Q: What does TASK give for Rb2CaCl2I2 [#139] (under biaxial strain of -1% in the (001) plane)?
A: The theoretical Eg^dir is 6.030 eV.

Q: What does r2SCAN meta-GGA give for SrMgPt2Al [I-4m2]?
A: The lowest zone-center optical phonon frequency (negative if imaginary) is 92.96 cm-1.

Task: estimate the PET-OMat-S+D3(BJ) (machine-learned potential) result for La4Pt4IBr3 [Cm].
Answer: K0 29 GPa

Q: What does r2SCAN meta-GGA give for Mg9InAl2 [#123]?
A: The crystal density is 2.541 g/cc, the mean NN distance is 3.074 Å, the a-axis lattice constant is 4.379 Å, the cell parameter along the c axis is 13.21 Å and the ⟨dNN⟩ (Al site, 12-fold coordination) is 3.082 Å.

Task: estimate the r2SCAN+rVV10 result for CaSnS2 [P4/mmm] (-3% biaxial strain in the (001) plane).
Answer: energy relative to the unstrained structure 23.80 meV atom⁻¹ and average of the two in-plane principal stresses (tension taken as positive) -5.837 GPa

Task: estimate the HSE06 hybrid DFT result for LaIr3Ni2 [P6/mmm] (remark: doubtful: it includes the strain energy of another functional's geometry).
Answer: formation energy -0.41 eV per atom

Task: estimate the rev-vdW-DF2 result for Ag2Sn3 [#164].
Answer: formation energy 0.12 eV per atom

Q: What does MS1 give for Ca4SOF4 [C2/m] (remark: doubtful)?
A: The harmonic mean of the directional hole effective masses is 1.412 mₑ.

Task: estimate the PET-OMAD-S (machine-learned potential) result for PbSi5C6 [#21].
Answer: K0 192 GPa

Task: estimate the MACE-MPA-0 (machine-learned potential) result for CaFeBiHfO6 [#146] (remark: not the ground state).
Answer: volume 13.8 Å³ per atom

Q: What does WC give for Al4AsSb3 [#115]?
A: The harmonic mean of the directional hole effective masses is 0.172 mₑ.

Task: estimate the DFT (PBEsol) result for Rb2Li2CaZnSe4 [#21].
Answer: low-frequency dielectric constant 10.8

Task: estimate the mBEEF result for IrCo3Al4 [#123].
Answer: formation energy -0.80 eV per atom

Q: What does r2SCAN meta-GGA give for Ga2AlNP2 [#119] ([001] axis strained uniaxially by -3%) (remark: without LO-TO splitting)?
A: The highest phonon wavenumber at q = 0 (without LO–TO splitting) is 522 cm-1.

Task: estimate the r2SCAN-L result for LaRhSiN [P4/nmm].
Answer: volume 16.5 Å³ per atom

Task: estimate the DFT (PBEsol) result for AgZnAsO4 [I-4] (remark: without LO-TO splitting).
Answer: highest phonon wavenumber at q = 0 (without LO–TO splitting) 791 cm-1

Task: estimate the PBEsol+SOC result for VInSbF6 [P3].
Answer: maximum local spin moment 2.604 μ_B and maximum magnitude of the site-projected orbital moment 0.054 μ_B

Task: estimate the DD-r2SCANH result for PNO [I212121] (+1% biaxial strain in the (010) plane).
Answer: theoretical electronic band gap 8.52 eV

Task: estimate the PBEsol+D3 result for Cs3SO4H [P-43m] (remark: without LO-TO splitting).
Answer: highest phonon wavenumber at q = 0 (without LO–TO splitting) 1035 cm-1

Q: What does DFT (PBEsol) give for Ga4PAs2Sb [I-42m]?
A: The volume is 23.3 Å³ per atom.

Q: What does PET-OMat-S (machine-learned potential) give for Mg2Hg4Se3S3 [P1]?
A: The polycrystalline shear wave velocity is 1.628 km s⁻¹ and the elastic Debye temperature θD is 180.8 K.

Task: estimate the r2SCAN+rVV10 result for MgNi2Al [P4/mmm] (on the lattice of MgPt2Al).
Answer: theoretical electronic band gap 0.00 eV

Task: estimate the r2SCAN meta-GGA result for Ca3ZnN2O [P4/mmm].
Answer: volume 15.4 Å³ per atom

Q: What does PET-OMat-S (machine-learned potential) give for Cs3Au2Br [#71]?
A: The volume is 51.2 Å³ per atom.

Task: estimate the DFT (PBEsol) result for NbPt3 [Pm-3m].
Answer: volume 15.4 Å³ per atom
As measured, NbPt3 (P21/m) has a volume of 15.35 Å³/atom (diffraction).

Q: What does PET-MAD-S 1.6 (machine-learned potential) give for CaHg2Zn2Te5 [#160]?
A: The formation energy is -0.60 eV per atom.

Q: What does r2SCAN meta-GGA give for TlAsSe2 [#160] (in the TlAsTe2 lattice)?
A: The theoretical electronic band gap is 0.65 eV.

Q: What does PET-OMat-S (machine-learned potential) give for Al3GaO6 [#7] ([010] axis strained uniaxially by -1%)?
A: The volume is 8.8 Å³ per atom.

Q: What does r2SCAN meta-GGA give for BaSr2Zn3O6 [C2] (at 3 GPa)?
A: The volume is 15.2 Å³ per atom.

Task: estimate the r2SCAN meta-GGA result for Pb4SSe2Te [R3m] (+3% biaxial strain in the (11-20) plane).
Answer: theoretical electronic band gap 0.82 eV

Task: estimate the optPBE-vdW result for PdNi3Si4 [#38] (under biaxial strain of -2% in the (100) plane).
Answer: volume 12.5 Å³ per atom

Task: estimate the PBEsol+U result for CuCdHgAs2O8 [#1].
Answer: net magnetic moment μ 0.08 μ_B/atom